Net moment: calculated and measured

### YbBi2O4Cl (P4/mmm)
| source | value | notes |
|---|---|---|
| r2SCAN | 0 μB/atom | calculated |
| lab | 0.225 μB | saturation moment per atom, tetragonal P4/mmm, powder, in a saturating field, 0.4 K, isothermal magnetization up to 70 kOe |

### hexagonal RbNiF3
| source | value | notes |
|---|---|---|
| r²SCAN+U | 0.134 μB/atom | calculated |
| PBE+U | 0 μB/atom | calculated |
| r2SCAN | 0 μB/atom | calculated |
| lab | 0.152 μB | saturation moment per atom, 6H hexagonal perovskite, 4.2 K |
| lab | 0.151 μB/atom | at 4.2 K, from the saturation magnetisation, on a single crystal |

### double perovskite Ca2FeMoO6
| source | value | notes |
|---|---|---|
| HSE06 | 0.4 μB/atom | calculated |
| PBEsol | 0.4 μB/atom | calculated |
| PBE | 0.4 μB/atom | calculated |
| lab | 0.36 μB | saturation moment per atom, B-site ordered monoclinic double perovskite, ceramic, 5 K, SQUID magnetometry |

### EuGa4 (I4/mmm)
| source | value | notes |
|---|---|---|
| PBEsol | 1.373 μB/atom | calculated |
| PBE | 1.373 μB/atom | calculated |
| LAK | 1.38 μB/atom | calculated |
| lab | 1.4 μB | saturation moment per atom, BaAl4-type tetragonal, single crystal, in a saturating field, 2 K, isothermal magnetisation |
| lab | 1.38 μB | saturation moment per atom, single crystal, in a saturating field, saturation magnetization |

### Eu3SiO5 (P4/ncc)
| source | value | notes |
|---|---|---|
| r2SCAN | 2.333 μB/atom | calculated |
| lab | 2.23 μB | saturation moment per atom, 0 K |

### MnAs (P63/mmc)
| source | value | notes |
|---|---|---|
| PBE | 1.257 μB/atom | calculated |
| LDA | 1.115 μB/atom | calculated |
| PBEsol | 1.23 μB/atom | calculated |
| lab | 1.8 μB | saturation moment per atom, polycrystal, 2 K, SQUID magnetometry |
| lab | 1.7 μB | saturation moment per atom, NiAs type, 0 K |
| lab | 1.65 μB | saturation moment per atom, 0 K, absolute saturation |
| lab | 1.725 μB | saturation moment per atom, hexagonal NiAs-type, 4.2 K |

### Th2Fe17 (R-3m)
| source | value | notes |
|---|---|---|
| r2SCAN | 2.232 μB/atom | calculated |
| LDA | 1.149 μB/atom | calculated |
| PBEsol | 1.513 μB/atom | calculated |
| lab | 1.57 μB | saturation moment per atom, Th2Zn17 type, 0 K |
| lab | 1.6 μB/atom | at 5 K, by SQUID magnetometry, on a powder |

### Cs2NiMnF6 (R-3m)
| source | value | notes |
|---|---|---|
| r2SCAN | 0.5 μB/atom | calculated |
| lab | 0.24 μB | saturation moment per atom, 12R |

### tetragonal spinel NiCr2O4
| source | value | notes |
|---|---|---|
| PBE+U | 0.571 μB/atom | calculated |
| r²SCAN+U | 0.143 μB/atom | calculated |
| lab | 0.0429 μB/atom | - |
| lab | 0.04286 μB | saturation moment per atom, distorted spinel, powder, magnetization |

### hexagonal close-packed Tm
| source | value | notes |
|---|---|---|
| r2SCAN | 1.161 μB/atom | calculated |
| PBE | 1.139 μB/atom | calculated |
| PBEsol | 1.084 μB/atom | calculated |
| lab | 7.14 μB | saturation moment per atom, extrapolated to 0 K |
| lab | 7.12 μB | saturation moment per atom, observed saturation moment |

### NdCuAl (P-62m)
| source | value | notes |
|---|---|---|
| PBEsol | 1.137 μB/atom | calculated |
| v2-sregTM | 1.102 μB/atom | calculated |
| r2SCAN | 1.144 μB/atom | calculated |
| lab | 0.6 μB | saturation moment per atom, Fe2P type, printed per rare-earth atom |

### Y2Co12P7 (P-6)
| source | value | notes |
|---|---|---|
| r2SCAN | 0.435 μB/atom | calculated |
| lab | 0.1762 μB | saturation moment per atom, powder, 1.4 K, pulsed-field magnetisation up to 56 T |

### CePdIn2 (Cmcm)
| source | value | notes |
|---|---|---|
| r2SCAN | 0.328 μB/atom | calculated |
| PBEsol | 0.138 μB/atom | calculated |
| optPBE-vdW | 0.189 μB/atom | calculated |
| lab | 0.4 μB | saturation moment per atom, powder, 4.2 K, Faraday balance |

### GdRh3B (Pm-3m)
| source | value | notes |
|---|---|---|
| LDA | 1.382 μB/atom | calculated |
| r2SCAN | 1.268 μB/atom | calculated |
| PBEsol | 1.401 μB/atom | calculated |
| lab | 1.374 μB | saturation moment per atom, cubic perovskite, ceramic, 2 K, isothermal magnetisation |
| lab | 1.384 μB | saturation moment per atom, cubic perovskite, powder, in a saturating field, SQUID magnetometry |

### half-Heusler GdPtBi
| source | value | notes |
|---|---|---|
| PBEsol | 2.334 μB/atom | calculated |
| PBE | 2.332 μB/atom | calculated |
| HSE06 | 2.338 μB/atom | calculated |
| lab | 2.167 μB | saturation moment per atom, single crystal, in a saturating field, 1.4 K, high-field magnetisation |

### UAsSe (P4/nmm)
| source | value | notes |
|---|---|---|
| LDA | 0.714 μB/atom | calculated |
| PBEsol | 0.751 μB/atom | calculated |
| HSE06 | 0.886 μB/atom | calculated |
| lab | 0.43 μB | saturation moment per atom, 4.2 K, spontaneous moment from easy-axis magnetisation |